Simulation summary

formula & symmetry & method & result & measured \\
\hline
tetragonal PbTiO3 & P4mm & GGA-PBE & ε$_∞$ (isotropic average) 6.150; polarization-averaged long-wavelength refractive index 2.480 & electronic permittivity = 6.25, refractive index = 2.668 (ceramic, at 633 nm, 300 K, ellipsometry) \\
zinc-blende CdTe & F-43m & GGA-PBEsol & Hill-averaged shear modulus G$_H$ 13.89 GPa; E$_{VRH}$ 37.48 GPa; stiffness matrix element C11 52.61 GPa; stiffness matrix element C12 35.93 GPa; stiffness matrix element C44 19.55 GPa; VRH Poisson's ratio 0.349 & shear modulus = 14 GPa (polycrystal, 298 K), Young's modulus = 37 GPa (zincblende), C11 = 53.3 GPa (zinc blende), C12 = 36.1 GPa, C44 = 20.2 GPa (at room temperature, on a single crystal), Poisson's ratio = 0.41 (zincblende) \\